Simulation summary

S2Se4Sn3 [P3m1, trigonal]
functional: r2SCAN+rVV10
volume per atom: 25.2 A^3/atom

LaSi4Sr [I-4m2, tetragonal]
functional: HSE
remark: doubtful: it includes the strain energy of another functional's geometry
ΔE_f: -0.53 eV/atom

Al2N4ZnZr [Pm, monoclinic]
functional: QSGW
calculated minimum direct band gap: 4.504 eV

Cu2Sc2SeSTe2 [C2]
functional: MACE-MPA-0+D3(BJ) (machine-learned potential)
polycrystalline shear modulus in the Voigt-Reuss-Hill approximation: 32.30 GPa
modulus of elasticity (Hill average): 82.46 GPa
ν_VRH: 0.277
polycrystalline P-wave velocity: 4.263 km/s
polycrystalline shear wave velocity: 2.369 km/s
θ_D^el: 284.5 K

AsCa2Cs2P [P4mm, tetragonal]
functional: GGA-PBEsol
elastic constant C33: 35.82 GPa
elastic constant C44: 7.06 GPa
ν_VRH: 0.277
polycrystalline P-wave velocity: 3.281 km/s
polycrystalline shear wave velocity: 1.823 km/s
θ_D^el: 185.3 K

BaCu2In [R-3m, rhombohedral]
functional: r2SCAN+rVV10
volume per atom: 24.7 A^3/atom

CdCs2K2P2 [R-3m, rhombohedral]
functional: GGA-PBEsol
remark: without LO-TO splitting
maximum zone-center phonon frequency (no LO-TO splitting): 345 1/cm

Nb6CN2 [P312]
functional: HSE
electronic DOS in a window of about ±0.2 eV centered on the Fermi energy: 0.256 states/eV per atom
polycrystalline shear modulus in the Voigt-Reuss-Hill approximation: 150.5 GPa
modulus of elasticity (Hill average): 383.0 GPa
elastic constant C11: 483.2 GPa
elastic constant C12: 173.8 GPa
elastic constant C13: 179.3 GPa

Mg3O8Sn2Zn [P-3m1, trigonal]
functional: r2SCAN+rVV10
remark: doubtful
reciprocal of the direction-averaged inverse hole effective mass: 1.620 m_e

Cu2CoSnSe4 [I-42m]
functional: DFT-LDA
maximum local spin moment: 1.595 μ_B

Ir3NbW2 [P4/mmm, tetragonal]
functional: GGA-PBEsol
ν_VRH: 0.275
polycrystalline P-wave velocity: 5.443 km/s
polycrystalline shear wave velocity: 3.034 km/s
θ_D^el: 407.8 K

L12-ordered Fe3Pt, (110) biaxial strain, ε = +1.2%
functional: DFT-LDA
electronic DOS in a window of about ±0.2 eV centered on the Fermi energy: 1.318 states/eV per atom
avg. Fermi velocity v_F: 2.795 10⁵ m/s
spin polarization near the Fermi level: -37.94 %
maximum local spin moment: 2.574 μ_B
observed: unstrained Fe3Pt (Pm-3m): ordered moment 2.7 μB (for Fe)